We ran HSE12s on B8 MgTe(11$\bar{2}$0) surface (6.3 Å thick film) and found that its calculated E$_{gap}$ is 1.56 eV. When bulk MgTe (F-43m) is measured, the band gap is 3.5 eV (quoted in the Experimental column of Table 1). When a nanosheet of monoclinic NbW$_4$S$_5$Se$_5$ (space group Cm) (1L) is calculated with rev-vdW-DF2 (remark: doubtful), the work function φ is 5.65 eV. We ran r2SCAN on In3PAs2 (space group Imm2) and found that its effective mass of electrons is 0.03 m_e. When tetragonal Na$_2$GaBO$_4$ (space group I$\bar{4}$) is calculated with PBEsol, the volume per atom is 10.7 Å3/atom.